DFT results

- Ca2O6TiV [#11]: HSE06 largest unsigned sphere-projected magnetic moment among vanadium sites 0.77 μ_B
- Fe13O14 [R-3]: HSE06 largest unsigned sphere-projected magnetic moment among iron sites 4.01 μ_B
- Se4Ta3Te2 [#156]: HSE06 largest unsigned sphere-projected magnetic moment among tantalum sites 0.44 μ_B
- F6O3PbTc2 [#164]: HSE06 largest unsigned sphere-projected magnetic moment among technetium sites 0.60 μ_B
- CuO3Se [#2]: HSE06 largest unsigned sphere-projected magnetic moment among copper sites 0.77 μ_B; vs experiment: CuO3Se (monoclinic, P21/c): ordered moment = 0.46 μB (for Cu, 1.5 K, neutron diffraction)
- Ra2UHfO6 [Fm-3m]: HSE06 largest unsigned sphere-projected magnetic moment among uranium sites 1.67 μ_B
- Mg30NiO32V [#123]: HSE06 largest unsigned sphere-projected magnetic moment among vanadium sites 2.23 μ_B, largest unsigned sphere-projected magnetic moment among nickel sites 1.70 μ_B
- Li2MnNaO4 [#31]: HSE06 largest unsigned sphere-projected magnetic moment among manganese sites 1.60 μ_B
- As2CuO6 [#15]: HSE06 largest unsigned sphere-projected magnetic moment among copper sites 0.80 μ_B
- Br8Na6Tl [#225]: HSE06 largest unsigned sphere-projected magnetic moment among thallium sites 0.27 μ_B
- MgO48P12V8 [#1]: HSE06 largest unsigned sphere-projected magnetic moment among vanadium sites 0.80 μ_B
- N6O24Ti17 [#5]: HSE06 largest unsigned sphere-projected magnetic moment among titanium sites 0.48 μ_B
- C10H14CuO4 [P21/c]: HSE06 largest unsigned sphere-projected magnetic moment among copper sites 0.73 μ_B
- As4Cu3Mg3O16 [#14]: HSE06 largest unsigned sphere-projected magnetic moment among copper sites 0.77 μ_B
- AsCo3O8 [#12]: HSE06 largest unsigned sphere-projected magnetic moment among cobalt sites 1.02 μ_B
- CrO6TbTe [#163]: HSE06 (remark: 4f moments left out) largest unsigned sphere-projected magnetic moment among chromium sites 2.45 μ_B
- AgF6Fr2Ni [#139]: HSE06 largest unsigned sphere-projected magnetic moment among nickel sites 1.68 μ_B, largest unsigned sphere-projected magnetic moment among silver sites 0.55 μ_B
- CrO7P2Zn [#2]: HSE06 largest unsigned sphere-projected magnetic moment among chromium sites 3.08 μ_B
- Cl6K2MnPb [#12]: HSE06 largest unsigned sphere-projected magnetic moment among manganese sites 4.49 μ_B
- I6LiRb2V [#12]: HSE06 largest unsigned sphere-projected magnetic moment among vanadium sites 1.98 μ_B
- Mn2FeV3(PO4)6 [P1]: HSE06 largest unsigned sphere-projected magnetic moment among manganese sites 4.33 μ_B, largest unsigned sphere-projected magnetic moment among iron sites 4.04 μ_B, largest unsigned sphere-projected magnetic moment among vanadium sites 1.51 μ_B
- Br3IV [#31]: HSE06 largest unsigned sphere-projected magnetic moment among vanadium sites 1.01 μ_B
- Ag2F6Fe [#12]: HSE06 largest unsigned sphere-projected magnetic moment among iron sites 4.07 μ_B, largest unsigned sphere-projected magnetic moment among silver sites 0.33 μ_B
- AgCr2FeO8 [#164]: HSE06 largest unsigned sphere-projected magnetic moment among iron sites 4.05 μ_B